Simulation summary

Formula, Space group, Case, experiment, Method, Result
ferroelectric orthorhombic ZrO2, -, -, -, r2SCAN+rVV10, energy relative to the fluorite structure -34.23 meV/atom
Nb3V3SnGe, Pmm2, -2.4% uniaxial strain along [010], -, GGA-PBE, volume 16.2 Å³/atom
Fe2PtNi, Pmmm, -, -, LDA, net moment 1.51 μB/atom
NiPt, R-3m, -, "Ni0.5Pt0.5 (alloy, Fm-3m): ordered moment = 0.28 μB (for Ni, magnetic diffuse neutron scattering)", vdW-DF-C09, density of states within about 0.2 eV of the Fermi level 1.575 states/eV per atom; mean Fermi velocity 3.156 10⁵ m/s; spin polarisation near the Fermi level -66.94 %; largest spin moment on one atom 0.783 μB